DFT results

With r2SCAN, we obtain for ZnGePSb [Cm] a lattice parameter a of 7.038 Å, a lattice constant b of 4.065 Å, a lattice constant c of 7.142 Å, a ρ of 5.004 g/cm^3, a ⟨d_NN⟩ of 2.404 Å and an average distance between Sb and its 4 nearest neighbours of 2.690 Å.

With PET-OMat-S+D3(BJ) (machine-learned potential), we obtain for CsAgHgSe2 [I-4m2] an elastic constant C44 of 4.71 GPa, a ν_H of 0.360, a polycrystalline longitudinal elastic wave velocity v_l of 2.327 km/s, a speed of sound (shear waves, polycrystal) of 1.088 km/s and a Θ_D (elastic) of 119.5 K.

With HSE03, we obtain for Zn2Ag4Ge [No. 65] an atomic volume of 17.8 Å^3/atom.

Calculations on ReBa2H7 [No. 8] with vdW-DF3-opt2 yield a theoretical direct band gap of 1.589 eV.

Calculations on BiSb3STe5 [Pm] (-1.2% uniaxial strain along [001]) with SevenNet-0+D3(BJ) (machine-learned potential) yield an atomic volume of 30.6 Å^3/atom.

Calculations on NiAs-type BaO [No. 194] (initial space group P63/mmc) with PBEsol yield a lowest zone-center optical phonon frequency (negative if imaginary) of 81.06 cm⁻¹, a directionally averaged lattice thermal conductivity κ_L at 300 K of 4.142 W m-1 K-1, a κ_L (⊥ c, 300 K) of 3.842 W m-1 K-1, a lattice contribution to the c-axis thermal conductivity at 300 K of 4.740 W m-1 K-1 and a mean phonon thermal conductivity κ_ph at 300 K, excluding phonon-isotope scattering of 4.151 W m-1 K-1. Experimentally, BaO (Fm-3m) has a thermal conductivity of 3 W/(m K) (300 K, experimental value quoted from Landolt-Börnstein) and a thermal conductivity of 3 W/(m K) (ceramic, 298 K).

With MS-B86bl, we obtain for MoO3-II (+1.5% [001] uniaxial strain) a theoretical direct band gap of 3.029 eV. Measurements on MoO3 (orthorhombic alpha-MoO3, Pnma) find a smallest direct gap of 3.2 eV (nanostructure, diffuse reflectance spectroscopy).

With MGGAC, we obtain for HgZnTe2 [No. 156] (biaxially strained by +1.5% in the (11-20) plane) a theoretical VBM–CBM gap of 1.03 eV.

With r2SCAN, we obtain for AuSbO2 [No. 11] a directionally averaged hole effective mass (harmonic mean) of 1.632 m₀, a VRH shear modulus G of 14.65 GPa, a Young's modulus (Voigt–Reuss–Hill average) of 39.18 GPa, an ω_max(Γ) of the simulation cell of 622.0 cm⁻¹, a ν_H of 0.337 and a polycrystalline longitudinal elastic wave velocity v_l of 2.582 km/s.

Calculations on Sc6As2PSb3 [No. 12] with HSE06 yield an electronic DOS in a window of about ±0.4 eV centered on the Fermi energy of 0.135 states/eV per atom.

Calculations on Ru3FeCo4 [No. 229] with PBEsol (remark: doubtful: the cell is unstable against strain in DFT) yield an elastic constant C11 of 222.4 GPa, an elastic constant C12 of 257.8 GPa and an elastic constant C44 of 147.9 GPa.

Calculations on InAsO4 [I41/a] with PBEsol yield a VRH shear modulus G of 51.22 GPa, a Young's modulus (Voigt–Reuss–Hill average) of 138.7 GPa, an elastic constant C11 of 295.9 GPa, an elastic constant C12 of 142.0 GPa and an elastic constant C13 of 111.8 GPa.

Calculations on Sc2MgO4 [No. 74] with r2SCAN yield a ρ of 3.591 g/cm^3, a ⟨d_NN⟩ of 2.031 Å, a lattice parameter a of 6.132 Å, a lattice constant b of 6.203 Å, a lattice constant c of 8.667 Å and an average first-shell bond length around the Sc site of 2.065 Å.

Calculations on La3Ga2 [I4/mmm] with r2SCAN yield a lowest zone-center optical phonon frequency (negative if imaginary) of 37.74 cm⁻¹.

Calculations on Cd3Hg2Se5 [R3m] (+1% biaxial strain in the (10-10) plane) with PBEsol yield an E(ε) − E(0) of 1.176 meV per atom and a mean in-plane stress (negative in compression) of 0.671 GPa.

Calculations on Li4Cs2Br5Cl [No. 121] (at p = 1.5 GPa) with PBEsol (remark: without LO-TO splitting) yield a highest phonon wavenumber at q = 0 (without LO–TO splitting) of 411 cm⁻¹.